First-principles data

spinel CdCr2S4 (space group Fd-3m), on the lattice of MnCr2S4 | PBE | largest atomic spin magnetic moment: 2.710 μB [experiment: unstrained CdCr2S4 (normal cubic spinel, Fd-3m): ordered moment = 3 μB (single crystal, for Cr, 2 K, SQUID magnetometry)]
monoclinic F2NiO2Tl (space group P21/m) | r2SCAN | largest atomic spin magnetic moment: 1.040 μB
AlFe3O6 (space group R3) | PBEsol | largest atomic spin magnetic moment: 3.486 μB
tetragonal BaMnSb2 (space group I4/mmm) | PBEsol | largest atomic spin magnetic moment: 3.617 μB [experiment: ordered moment = 3.95 μB (for Mn, at 4 K, by neutron diffraction, on a single crystal)]
monoclinic O7Rb6TiV (space group Pc) | r2SCAN | largest atomic spin magnetic moment: 0.890 μB
perovskite O3SrV, at a pressure of 12 GPa | r2SCAN (remark: doubtful) | largest atomic spin magnetic moment: 0.948 μB
orthorhombic Co2ReSi7 (space group Cmcm) | PBE | largest atomic spin magnetic moment: 0.000 μB
La2AlNiO6 (space group P4/mmm), -1% biaxial strain in the (001) plane | PBEsol (remark: doubtful) | largest atomic spin magnetic moment: 0.182 μB
monoclinic CrCu3Mn2O6 (space group C2/m) | r2SCAN | largest atomic spin magnetic moment: 3.850 μB
triclinic MgO12V7 (space group P1) | r2SCAN | largest atomic spin magnetic moment: 1.870 μB
orthorhombic MnO6Sr2V (space group Pmm2), in the Ba2MnVO6 lattice | HSE06 | largest atomic spin magnetic moment: 3.264 μB
orthorhombic NbO8TiV2 (space group Cmmm), (100) biaxial strain, ε = -1.2% | HSE06 | largest atomic spin magnetic moment: 1.151 μB